Computed values

Calculations on trigonal Al₃In₃N₅P [P3m1] ((0001) in-plane biaxial strain of -0.75%) with PET-MAD-S 1.6 (machine-learned potential) yield a strain energy of 1.232 meV atom⁻¹ and a ⟨σ∥⟩ (tension positive) of -1.924 GPa. With hybrid DFT (HSE06), we obtain for Al4P3As [Amm2] a calculated energy band gap of 2.09 eV. With PBE+SOC, we obtain for a sheet of TaMoS4 (+1% uniaxial strain in its plane, at right angles to a shortest lattice vector, other dimensions held) a WF of 5.95 eV. With DFT-PBEsol, we obtain for rhombohedral InCdScO₄ [R3m] an average electron effective mass of 0.24 mₑ. Calculations on hexagonal WS₂ (tungsten disulfide) [P6₃/mmc] (+2% biaxial (0001) strain at constant perpendicular cell length) with GW (G0W0 from PBEsol) yield a calculated energy band gap of 1.31 eV. When WS2 (layered van der Waals crystal, P63/mmc) is measured, the band gap is 1.4 eV (300 K, ionic liquid-gated ambipolar transistor transfer curves). Calculations on monoclinic ZrHfY₂O₇ [Cm] with MACE-MPA-0 (machine-learned potential) (remark: without LO-TO splitting) yield a highest-frequency Γ mode without LO–TO splitting of 776 cm-1. With PET-OMat-S (machine-learned potential), we obtain for tetragonal Ni₄HgCdO₈ [I4̄m2] a GH of 39.19 GPa, a Hill-averaged Young's modulus of 106.1 GPa, a c11 of 184.2 GPa, a c12 of 52.77 GPa, a c13 of 119.6 GPa and a c33 of 166.0 GPa. Calculations on rhodochrosite (manganese carbonate) with DFT (r2SCAN) (remark: not the ground state) yield an a of 4.781 Å, a c-axis lattice parameter of 15.54 Å, a mass density of 3.723 g cm⁻³ and a mean NN distance of 1.471 Å. As measured, it has a = 4.768, c = 15.635 Å (rhodochrosite, single crystal, X-ray diffraction) and a density of 3.633 g/cm³ (rhodochrosite, 294.3 K). With SevenNet-l3i5 (machine-learned potential), we obtain for monoclinic ordered Mg₀.₂₅Zn₀.₇₅O [C2/m] (remark: without LO-TO splitting) a highest-frequency Γ mode without LO–TO splitting of 482 cm-1. With rev-vdW-DF2, we obtain for rhombohedral Al₄NiPt₃ [R3] (+1% biaxial (0001) strain at constant perpendicular cell length) a density of states N(E) averaged over approximately EF ± 0.2 eV of 0.195 states/eV per atom. With DFT (r2SCAN), we obtain for In3BP4 [P-43m] a cell volume per atom of 21.5 Å^3/atom. Calculations on wurtzite CdSe [P63mc] (+2.25% shear strain between [11-20] and [1-100]) with bond-order (force field) yield a frequency of the lowest Γ-point optical mode (negative values denote imaginary frequencies) of 53.39 cm-1.